Q: What does r2SCAN meta-GGA give for Ga1 Sc1 [Cmcm, #63]?
A: The mean atomic volume is 20 Å3/atom.
As measured, it has a volume of 19.98 Å³/atom (diffraction).

Task: estimate the HSE06 hybrid DFT result for Bi1 Li5 O5 [P-1, #2].
Answer: mean atomic volume 10 Å3/atom
In the lab, Bi1 Li5 O5 (Cm) shows a volume of 10.52 Å³/atom (diffraction).

Task: estimate the optB86b-vdW result for Al2 Ge1 I8 [C2/m, #12].
Answer: mean atomic volume 40 Å3/atom

Q: What does r2SCAN meta-GGA give for sodium tetrathioarsenate (Na3AsS4) [I-42m, #121]?
A: The mean atomic volume is 27 Å3/atom.

Q: What does r2SCAN meta-GGA give for Al3 B1 S6 [C2, #5]?
A: The mean atomic volume is 20 Å3/atom.

Task: estimate the r²SCAN+rVV10 result for CsBiCdSeS2 [Cmcm].
Answer: mean atomic volume 31 Å3/atom

Q: What does DFT-LDA give for As6 P1 Pd1 [Pm-3m, #221]?
A: The mean atomic volume is 18 Å3/atom.

Q: What does r2SCAN meta-GGA give for R-diniobium pentoxide [C2/m, #12]?
A: The mean atomic volume is 14 Å3/atom.
As measured, Nb2O5 (C2/m) has a volume of 14.64 Å³/atom (diffraction).

Q: What does r²SCAN+rVV10 give for K4ZnAs2 [R-3m]?
A: The mean atomic volume is 36 Å3/atom.
In the lab, it shows a volume of 36.67 Å³/atom (293 K, diffraction).

Task: estimate the HSE06 hybrid DFT result for Ruddlesden-Popper dibarium stannate [I4/mmm, #139].
Answer: mean atomic volume 16 Å3/atom
As measured, Ba2SnO4 (I4/mmm) has a volume of 16.17 Å³/atom (diffraction).

Q: What does r2SCAN meta-GGA give for Ag1 S2 Y1 [P2_1/c, #14]?
A: The mean atomic volume is 23 Å3/atom.

Q: What does HSE06 hybrid DFT give for NaIn2AlF6 [Fm-3m]?
A: The mean atomic volume is 15 Å3/atom.

Q: What does r2SCAN meta-GGA give for Ba1 Cd1 [Pm-3m, #221]?
A: The mean atomic volume is 38 Å3/atom.

Q: What does DFT (PBEsol) give for Ge1 Hf2 P1 [P6_3/mmc, #194]?
A: The mean atomic volume is 18 Å3/atom.

Task: estimate the DFT (PBEsol) result for Ca1 Li2 Zn1 [Fm-3m, #225].
Answer: mean atomic volume 20 Å3/atom

Task: estimate the r2SCAN meta-GGA result for Sr2LuNbO6 [P21/c].
Answer: mean atomic volume 14 Å3/atom

Q: What does r2SCAN meta-GGA give for Cu1 Mg2 O5 Ta1 [P1, #1]?
A: The mean atomic volume is 11 Å3/atom.

Q: What does HSE06 hybrid DFT give for potassium bromate (KBrO3) [R3m, #160]?
A: The mean atomic volume is 18 Å3/atom.
As measured, it has a volume of 16.95 Å³/atom (diffraction).

Task: estimate the r2SCAN meta-GGA result for Li1 O6 Ta1 Te1 [R3, #146].
Answer: mean atomic volume 11 Å3/atom

Task: estimate the r2SCAN meta-GGA result for Fe2 Si2 Zr1 [I4/mmm, #139].
Answer: mean atomic volume 14 Å3/atom

Q: What does r²SCAN+rVV10 give for Br2 Cl2 Ge1 Rb2 [I4/mmm, #139]?
A: The mean atomic volume is 34 Å3/atom.

Task: estimate the r²SCAN+rVV10 result for Sr1 Te2 [P4/nmm, #129].
Answer: mean atomic volume 33 Å3/atom

Q: What does r²SCAN+D3 give for NaBiO2 [C2/c]?
A: The mean atomic volume is 15 Å3/atom.
In the lab, NaBiO2 (C2/c) shows a volume of 15.60 Å³/atom (diffraction).

Q: What does r²SCAN+rVV10 give for LiLuTe2 [R-3m]?
A: The mean atomic volume is 27 Å3/atom.